First-principles data

PBE predicts that STO in No. 38 (-3% [001] uniaxial strain) (remark: without LO-TO splitting) has a top zone-centre optical mode of 543 cm⁻¹. Measurements on unstrained SrTiO3 (cubic perovskite, Pm-3m) find a highest zone-centre phonon of 544 cm⁻¹ (single crystal, 300 K, infrared ellipsometry).
PET-MAD-S 1.6 (machine-learned potential) gives Ge5Si3 in P3m1 (remark: without LO-TO splitting) a top zone-centre optical mode of 402 cm⁻¹.
Stillinger-Weber (force field) gives Zn2SSe in P3m1 (+1% biaxial strain in the (0001) plane) (remark: without LO-TO splitting) a top zone-centre optical mode of 441 cm⁻¹.
vdW-DF-C09 predicts that P₂Pd in No. 139 (remark: without LO-TO splitting) has a top zone-centre optical mode of 239 cm⁻¹.